Q: What does PBE give for a (010) film of PdAuSn₈ (around 12 Å in thickness, indices relative to the ordered structure's axes, outermost Sn exchanged for Bi) (remark: doubtful)?
A: The density of states N(E) averaged over approximately E_F ± 0.2 eV is 0.556 states/eV per atom.

Q: What does r²SCAN+D4 give for the (311) face of thorium hexaboride [#221] (6.2 Å thick layer)?
A: The density of states N(E) averaged over approximately E_F ± 0.2 eV is 0.280 states/eV per atom.

Q: What does r²SCAN give for YSc3B8 [P6/mmm]?
A: The lattice parameter a is 6.373 Å and the unit cell dimension c is 3.629 Å.

Task: estimate the PBE result for the (010) face of TiGeSi [#15] (8.4 Å thick layer).
Answer: vacuum work function 4.45 eV

Task: estimate the PET-OMat-S (machine-learned potential) result for LaAc₃ [#221].
Answer: average volume per atom 43.0 Å³/atom

Q: What does PBE give for NbWS3Se [P3m1] (remark: doubtful)?
A: The density of states N(E) averaged over approximately E_F ± 0.4 eV is 0.395 states/eV per atom.

Q: What does MACE-MPA-0 (machine-learned potential) give for ordered AlP₀.₆As₀.₄ [#160] (remark: without LO-TO splitting)?
A: The top zone-centre optical mode is 435 cm^-1.

Q: What does PBE give for the (100) face of yttrium nickel borocarbide [#139] (7.0 Å thick layer)?
A: The vacuum work function is 4.11 eV.

Task: estimate the WC result for a neutral vacancy on the arsenic sublattice (site 1 of 5) in ordered In₀.₈Ga₀.₂As [#160] (pure-element reservoirs, 30-atom supercell) (remark: doubtful: it includes the strain energy of another functional's geometry).
Answer: ΔE_f 2.18 eV

Q: What does WC give for a neutral vacancy on the chlorine sublattice in Na₃Cl₂Br [#139] (pure-element reservoirs, 30-atom supercell) (remark: doubtful: it includes the strain energy of another functional's geometry)?
A: The ΔE_f is 4.42 eV.

Q: What does vdW-DF-C09 give for In5GaTe3Se3 [Cm]?
A: The conduction-band effective mass is 0.07 m0.

Task: estimate the LDA result for a sheet of antimony telluride [#166] (3 ML).
Answer: EA 4.63 eV

Task: estimate the PET-OMat-S (machine-learned potential) result for ordered Si₂.₅Ge₀.₅N₄ [#6].
Answer: formation energy -0.97 eV per atom

Task: estimate the PBE result for copper iron selenide [#156].
Answer: average volume per atom 21.7 Å³/atom
Experiment gives CuFeSe2 (P-42c) a volume of 21.12 Å³/atom (diffraction).

Task: estimate the rev-vdW-DF2 result for a neutral Ge-on-Si antisite (next to 1 Ge and 3 Si) in SiGe [R3m] (under +0.5% of biaxial strain in the (0001) plane ({111} on the underlying cubic axes), 32-atom cell, Si-rich) (remark: doubtful: it includes the strain energy of another functional's geometry).
Answer: ΔE_f 0.00 eV

Q: What does SCAN give for CdHgSSe [P3m1] (remark: doubtful: it includes the strain energy of another functional's geometry)?
A: The formation energy is -0.44 eV per atom.